First-principles data

We ran DFT (PBEsol) on the (11-20) facet of Ag2Ba2CS (P-6m2, hexagonal) (d_slab = 4.3 Å) and found that its calculated band gap is 0.00 eV.
We ran r2SCAN meta-GGA on the (100) facet of Ru2Si2Y (I4/mmm, tetragonal) (d_slab = 6.2 Å) and found that its calculated band gap is 0.00 eV.
When the (001) facet of rock-salt zirconium carbide (Fm-3m, cubic) (d_slab = 11.7 Å) is calculated with r2SCAN meta-GGA, the calculated band gap is 0.00 eV.
We ran RPBE on a thin (010)-oriented layer of NiPdSi2 (around 11 Å in thickness, indices relative to the ordered structure's axes, outermost Si exchanged for Ge) and found that its calculated band gap is 0.00 eV.
Experiment gives bulk ZrO2 (phase not stated) a band gap of 5.8 eV (indirect). We ran DFT (PBEsol) on the (001) facet of cotunnite-type zirconium dioxide (d_slab = 6.5 Å) and found that its calculated band gap is 3.54 eV.
Measurements on bulk Mn (P4132) find a band gap of 0 eV (a metal, no gap). When the (001) facet of manganese (Fm-3m, cubic) (d_slab = 3.5 Å) is calculated with DFT (PBEsol) (remark: doubtful), the calculated band gap is 0.00 eV.
We ran DFT (PBE) on a thin (11-20)-oriented layer of ordered Ga0.5Al0.5N (≈8 Å thick, Ga → Sc substitution at the outermost Ga sites) and found that its calculated band gap is 2.22 eV.
We ran HSE06@PBE on potassium hexafluorogermanate (P-3m1, trigonal) and found that its calculated band gap is 8.49 eV.